Formula & Space group & System & Method & Result & experiment \\
\hline
Ag3AsSe3 & R3c & start: r²SCAN & G0W0 from r2SCAN & min. E$_{g}$^dir (G0W0, r2SCAN start) 2.04 eV; lowest direct bandgap relative to the fundamental bandgap (one-shot GW from r2SCAN) 0.40 eV & - \\
Hf-Zr-Fe compound Hf$_{9}$Zr$_{4}$Fe$_{23}$ & #38 & - & r2SCAN meta-GGA & density ρ 10.00 g/cm3; energy above the convex hull of competing phases 40 meV per atom; cohesive energy 5.40 eV per atom; DOS at the Fermi level 0.52 per eV per atom & - \\
elemental thallium & #194 & non-spin-polarized & r2SCAN meta-GGA & volume per atom 30.1 A^3/atom & Tl (P63/mmc): volume 28.04 Å³/atom (5 K, diffraction) \\
Ti2V2AlC3 & P3m1 & - & r2SCAN meta-GGA & modulus of rigidity (G) 160 GPa; tensile modulus 381 GPa & - \\